{"compound": "LaInO2", "space_group": "R-3m", "method": "r2SCAN", "mean atomic volume [A^3/atom]": 19.1}
{"compound": "K3Nb3O6(BO3)2", "space_group": "P31m", "method": "r2SCAN+rVV10", "mean atomic volume [A^3/atom]": 13.1, "experimental value": "volume 13.16 Å³/atom (diffraction)"}
{"compound": "Rb2BaO2", "space_group": "P-3m1", "method": "r2SCAN+rVV10", "mean atomic volume [A^3/atom]": 24.2}
{"compound": "TbSc2ZrP4", "space_group": "I4/mmm", "method": "r2SCAN", "mean atomic volume [A^3/atom]": 19.8}
{"compound": "K3AsSe3", "space_group": "P2_13", "method": "r2SCAN+rVV10", "mean atomic volume [A^3/atom]": 32.0}
{"compound": "Ni5S8", "space_group": "R-3m", "method": "PBE", "mean atomic volume [A^3/atom]": 15.7}
{"compound": "Ta2In2C", "space_group": "R-3m", "method": "r2SCAN", "mean atomic volume [A^3/atom]": 17.1}
{"compound": "Y3Rh2ZnSn3", "space_group": "P-62m", "method": "r2SCAN", "mean atomic volume [A^3/atom]": 21.5}
{"compound": "barium monosilicide (BaSi)", "space_group": "Cmcm", "method": "PBE", "mean atomic volume [A^3/atom]": 31.6, "experimental value": "volume 30.97 Å³/atom (diffraction)"}
{"compound": "ZrTiO2", "space_group": "P31m", "method": "r2SCAN", "mean atomic volume [A^3/atom]": 11.6}
{"compound": "CuZn2AlS4", "space_group": "Pnma", "method": "r2SCAN+rVV10", "mean atomic volume [A^3/atom]": 19.1}
{"compound": "CaCu5-type LaCu5", "space_group": "P6/mmm", "method": "r2SCAN", "mean atomic volume [A^3/atom]": 15.5}
{"compound": "GdIrSn", "space_group": "P-62m", "method": "r2SCAN", "mean atomic volume [A^3/atom]": 21.4}
{"compound": "Rb3K5Nb8N16", "space_group": "Pc", "method": "r2SCAN", "mean atomic volume [A^3/atom]": 18.5}
{"compound": "trisodium phosphate (Na3PO4)", "space_group": "I-42m", "method": "r2SCAN", "mean atomic volume [A^3/atom]": 12.7}
{"compound": "Zr5C4N", "space_group": "R-3m", "method": "r2SCAN", "mean atomic volume [A^3/atom]": 12.9}
{"compound": "aluminum arsenate (AlAsO4)", "space_group": "Cmmm", "method": "r2SCAN+rVV10", "mean atomic volume [A^3/atom]": 8.9, "experimental value": "AlAsO4 (P3121): volume 13.68 Å³/atom (diffraction)"}
{"compound": "Lu2O2Te", "space_group": "P-3m1", "method": "r2SCAN", "mean atomic volume [A^3/atom]": 17.8}
{"compound": "TiSnO4", "space_group": "Cmmm", "method": "r2SCAN+rVV10", "mean atomic volume [A^3/atom]": 11.2}
{"compound": "Hf5N6", "space_group": "R-3m", "method": "r2SCAN", "mean atomic volume [A^3/atom]": 13.0}
{"compound": "CrFeP2", "space_group": "Pmn2_1", "method": "r2SCAN", "mean atomic volume [A^3/atom]": 12.3}
{"compound": "Cu3PaSe4", "space_group": "P-43m", "method": "r2SCAN", "mean atomic volume [A^3/atom]": 25.3}
{"compound": "LiPtAlSi", "space_group": "F-43m", "method": "r2SCAN", "mean atomic volume [A^3/atom]": 13.4}
{"compound": "TlScTe2", "space_group": "P-3m1", "method": "r2SCAN+rVV10", "mean atomic volume [A^3/atom]": 31.6}